Calculated properties

| Compound | Space group | Case | lab value | Method | Computed band gap [eV] |
|---|---|---|---|---|---|
| cubic HfO2 | Fm-3m | - | HfO2 (amorphous): band gap = 5.7 eV (electron energy loss spectroscopy) | PBEsol0 | 5.98 |
| MoGeSi | P21/m | - | - | DFT-PBEsol | 0.00 |
| LaCuOTe | P4/nmm | - | band gap = 2.31 eV (293 K, optical absorption edge) | DFT-PBE | 1.23 |
| HfSSe | P3m1 | - | - | HSE06@PBE | 0.94 |
| MgBeO2 | P3m1 | +1.5% uniaxial strain along [1-100], other dimensions held | - | GW (G₀W₀@PBE) | 6.88 |
| Rb2PdC2 | P-3m1 | - | optical gap = 2.77 eV (at the absorption edge's inflection point, at an unstated temperature, by diffuse reflectance, on a powder) | HSE06@PBE | 2.52 |
| Ba2TiSnO6 | Pmm2 | under 6 GPa | - | GLLB-SC | 4.25 |
| HfZrSi2O8 | I-4m2 | - | - | DFT-PBEsol | 4.61 |
| tetragonal BiOCl | - | - | band gap = 3.44 eV (tetragonal, powder, UV-vis diffuse reflectance) | DFT (LDA) | 2.51 |
| TaNbO5 | Pmn21 | biaxial ε_∥ = +3%, (001) plane | - | HSE06@PBE | 4.22 |
| Ga3N2Bi | I-4m2 | - | - | DFT-PBE | 0.00 |
| CdZnTe2 | R3m | under +1.2% shear between [1-100] and [0001] | - | HSE06@PBE | 1.52 |
| Sr4As2O | I4/mmm | - | - | HSE06@PBE | 1.99 |
| Li2BiAsF12 | P-1 | uniaxially strained by -1% along [001] | - | HSE06@PBE | 4.93 |
| PbCdTe2 | P3m1 | - | - | BLYP | 0.83 |
| Ge2SbAlS5 | P3m1 | - | - | rev-vdW-DF2 | 0.40 |